Computed values

Compound, Symmetry, Case, Method, Result, measured
ZrGe2N4, "R3m, No. 160", -, HSE, computed band gap 2.11 eV, -
YCuSe2, "P2_1/c, No. 14", (100)-plane biaxial strain: +3%, PET-OMat-S+D3(BJ) (machine-learned potential), mean atomic volume 20.7 Å³/atom, -
rutile-type silicon(IV) oxide, -, P = 4 GPa, BKS (force field), mean atomic volume 7.6 Å³/atom, SiO2 (P42/mnm) at ambient pressure: volume 7.76 Å³/atom (diffraction)
L12 Ni3Fe, -, -, WC, DOS within ~0.2 eV of EF 0.704 states/eV per atom; mean magnitude of the group velocity on the Fermi surface 3.420 10⁵ m/s; spin polarization P close to the Fermi level -58.74 %; maximum site-projected spin moment 2.917 μB, "ordered moment 3.1 μB (single crystal, for Fe, 300 K, atomically ordered, neutron scattering)"